First-principles data

formula & symmetry & case & theory & remark & result & experiment \\
\hline
LiF2 & P-1 & - & GGA-PBEsol & - & ε(0) 13.3 & - \\
Cs2Cd2SnTe4 & C2/m & - & r²SCAN & without LO-TO splitting & highest optical phonon frequency at Γ 160 cm⁻¹ & - \\
Ba3FeBi2O9 & P-3m1 & - & GGA-PBEsol & without LO-TO splitting & highest optical phonon frequency at Γ 529 cm⁻¹ & - \\
SiGeS2Se2 & P21 & - & PET-OMAD-S+D3(BJ) (machine-learned potential) & - & GH 11.93 GPa; Young's modulus E in the Hill approximation 29.93 GPa; ω_max(Γ) of the simulation cell 529.4 cm⁻¹; E_mix (ref. SiSSe and GeSSe, both P21/c) 1.825 meV atom⁻¹; Poisson's ratio νH in the Hill approximation 0.254 & - \\
Ga3AlPAs3 & Amm2 & -0.75% equibiaxial strain in (001) & HSE & - & a 3.951 angstrom; b 7.901 angstrom; lattice constant c 11.33 angstrom; crystallographic density Dx 4.620 g/cc; ⟨dNN⟩ 2.409 angstrom; minimum first-shell distance around Ga 2.386 angstrom & - \\
La2Rh3Al & R-3m & - & OFR2 & doubtful: it includes the strain energy of another functional's geometry & formation enthalpy -0.85 eV/atom & - \\
InGaZnO4 & R3m & +2% axial strain in the [0001] direction & r²SCAN & - & mean ε_trans -0.599 % & - \\
RbMgAs3O6 & R3 & - & GGA-PBEsol & - & lowest zone-centre optic mode frequency (negative when imaginary) 58.01 cm⁻¹; orientationally averaged electronic relative permittivity εr,∞ 3.196; long-wavelength refractive index n∞ averaged over polarisation directions 1.788; birefringence (ne − no) 0.124 & - \\
BiTeS & P1 & - & LDA & doubtful: it includes the strain energy of another functional's geometry & E_mix (ref. BiS2 and BiTe2, both P-1) 23.44 meV atom⁻¹ & - \\
TiZn2Si & P4/mmm & - & LDA & - & formation enthalpy -0.39 eV/atom & - \\
Ca6SnSe2S6 & Fm-3m & - & GGA-PBEsol & - & volume per atom 24.5 Å3/atom & - \\
SrLaRu2Ge2 & P4mm & - & r²SCAN & - & formation enthalpy -0.63 eV/atom & - \\
MgInGaHfO6 & R3 & - & MACE-MPA-0 (machine-learned potential) & - & Debye temperature from elastic wave velocities 468.4 K & - \\
LaPtGe3 & I4mm & +1.5% axial strain in the [001] direction & HSE12s & - & volume per atom 20.2 Å3/atom & - \\
V & Fm-3m & - & GAM & - & volume per atom 14.0 Å3/atom & V (Im-3m): volume 13.94 Å³/atom (diffraction) \\
Mo2IrSi3 & P4/mmm & +2% biaxial strain in the (110) plane & LDA (VWN) & - & calculated bandgap 0.00 eV & - \\